r2SCAN+D4 predicts that a sheet of Tl2O (space group R-3m) (4 layers) has an electron affinity of 3.83 eV.
PW91 predicts that the (11-20) surface of W6Mo (space group R-3) (17.9 Å film) has an electron work function of 4.04 eV.
revPBE gives a (001)-oriented film of Hg$_{2}$Mg (thickness: approx. 14 Å, indexing: ordered cell, substitution: Pb for outermost Hg) a near-Fermi-level density of states (DOS, window half-width ≈ 0.2 eV) of 0.339 states/eV per atom.
revPBE predicts that monoclinic Al$_{5}$As$_{7}$Ga$_{3}$P (space group Cm) has a Ga$_{8}$PAs$_{7}$–Al$_{8}$PAs$_{7}$ mixing energy (Cm endmembers as reference) of 3.621 meV/atom.
r2SCAN gives a 2D slab of Bi$_{2}$Te$_{3}$ a cell parameter a of 4.405 Å and an out-of-plane distance between the outermost atoms of 7.538 Å.
HSE06 predicts that the (110) surface of zinc-blende AlAs (space group F-43m) (4.0 Å film) has a computed band-gap energy of 2.75 eV. Experiment gives bulk AlAs (zincblende, F-43m) a band gap of 2.15 eV (298 K).
PBE gives a neutral ruthenium vacancy (VRu) in tetragonal O$_{2}$Ru (space group P4$_{2}$/mnm) (24-atom cell, Ru-rich growth conditions) an energy of formation of 2.55 eV.
PBE+D3(BJ) predicts that a sheet of NbSe2 (space group P63/mmc) (2 layers) has an electron work function of 5.56 eV. In the lab, NbSe2 (P63/mmc) shows a work function of 5.9 eV.
LDA predicts that a (11-20)-oriented rhombohedral Al$_{2}$O$_{3}$ surface (space group R3m) (6.0 Å thick film) has an E$_{vac}$ − E$_{VBM}$ of 7.07 eV.
PBEsol+D3 gives orthorhombic In$_{2}$S$_{2}$Te (space group Imm2) a near-Fermi-level density of states (DOS, window half-width ≈ 0.4 eV) of 0.171 states/eV per atom.
PBE gives substitutional iridium on the ruthenium site (IrRu) (next to 1 Ge, 6 Ru and 6 Si) in rhombohedral GeRu$_{4}$Si$_{3}$ (space group R3) (sublattice concentration 1/16) a cell parameter a of 6.726 Å, a cell parameter along the c axis of 8.355 Å, a mean dopant–neighbour distance over the 13 closest atoms of 2.743 Å and a relative change in mean atomic volume of 0.269 %.
PBE predicts that sulvanite (Cu$_{3}$S$_{4}$V) has a cell volume per atom of 20.1 A^3/atom. Experiment gives it a volume of 19.59 Å³/atom (diffraction).
SevenNet-l3i5 (machine-learned potential) gives substitutional arsenic on the tellurium site (AsTe) (next to 3 Cd and 1 Mg) in trigonal Cd$_{5}$MgSe$_{3}$Te$_{3}$ (space group P3m1) (sublattice concentration 1/9) a ΔE$_{sub}$ of 1.06 eV.
PBEsol gives a (110)-oriented monoclinic Mo$_{4}$Nb$_{3}$ surface (space group C2/m) (13.1 Å thick film) a surface energy γ of 3.08 J/m^2.
PBE+D3(BJ) gives SnPt2SSe5 (space group Cm) a cell volume per atom of 21.2 A^3/atom.
PBEsol+D3(BJ) gives a (100)-oriented film of Ba$_{2}$O$_{6}$PbSn (~9 Å thick, outermost O replaced by Se) an electron work function of 6.22 eV.
PBEsol predicts that alpha-MoB2 (space group P6/mmm) has a ΔH$_{f}$ of -0.34 eV per atom. Experiment gives it a formation enthalpy of -96.2 kJ/mol, or -0.332 eV/atom (hexagonal, 298 K).
PBE gives Zn substituting for Ga in GaAlSb2 (space group R3m) (14.3% Zn) a cell parameter a of 4.387 Å, a cell parameter along the c axis of 21.57 Å, a mean dopant–neighbour distance over the 4 closest atoms of 2.657 Å and a relative change in mean atomic volume of -0.578 %.
PBEsol gives substitutional mercury on the silver site (HgAg) (site 1 of 2) in tetragonal Ag$_{3}$AsSe$_{4}$ (space group I-42m) (sublattice concentration 1/12) a ΔE$_{sub}$ of -0.12 eV.
HSE06@PBE gives a neutral oxygen vacancy (VO) (site 3 of 4) in monoclinic CdMg$_{4}$O$_{6}$Zn (space group P2/m) (supercell size: 24 atoms) a computed maximum gap around the Fermi energy of 1.805 eV and a computed E$_{gap}$ (HOMO-LUMO) of 1.107 eV.
PET-OMAD-S (machine-learned potential) predicts that a neutral Si vacancy (site 3 of 4) in TiPt3Si4 (space group Pm) (32-atom cell, from the pure elements) has an energy of formation of 2.07 eV.
PBE gives orthorhombic BrCoS (space group Pmmn) (remark: doubtful: it includes the strain energy of another functional's geometry) a ΔH$_{f}$ of -0.44 eV per atom.
HSE06@PBE gives a (11-20)-oriented trigonal AlGaInP$_{3}$ surface (space group P3m1) (4.0 Å thick film) an electron affinity of 3.42 eV.
PBE+D3(BJ) gives Se substituting for Cl in Ca2AsCl (space group P3m1) (1 in 9) a computed maximum gap around the Fermi energy of 1.721 eV and a computed E$_{gap}$ (HOMO-LUMO) of 0.000 eV.